First-principles data

Q: What does HISS give for tetragonal triuranium silicide?
A: The volume is 18.7 Å³/atom.
Experiment gives it a volume of 19.77 Å³/atom (diffraction).

Q: What does EAM (force field) give for Fe₁₀CoPd in C2/m (uniaxially strained by +2% along [010])?
A: The energy relative to the unstrained cell is 1.596 meV/atom and the uniaxial stress, positive in tension is 2.167 GPa.

Q: What does PBEsol give for RhCoRu₂Ni₂ in Cm (P = 4 GPa)?
A: The longest distance from Rh to its first shell of neighbours is 2.629 Å and the change in volume is -1.407 %.

Task: estimate the MGGAC result for AuAs3O8 in C2/m (remark: doubtful).
Answer: hole mass (harmonic mean over directions) 4.359 m_e

Q: What does PBEsol give for HfNi6Ge6 in P6/mmm (-1.5% biaxial strain in the (0001) plane)?
A: The calculated band gap is 0.00 eV.

Task: estimate the vdW-DF3-opt1 result for Ta3VNi2 in Fmm2.
Answer: density of states within about 0.2 eV of the Fermi level 1.082 states/eV per atom

Q: What does r2SCAN give for Ag₃AlF₈ in C222 (uniaxially strained by +1% along [100])?
A: The lattice constant a is 5.620 Å, the lattice constant b is 10.55 Å, the lattice constant c is 6.254 Å, the density is 4.502 g/cm³, the mean distance to the nearest neighbour is 1.948 Å and the shortest distance from F to its first shell of neighbours is 1.790 Å.

Task: estimate the MACE-MPA-0 (machine-learned potential) result for TaNi6Sb in P4/mmm.
Answer: bulk modulus 179 GPa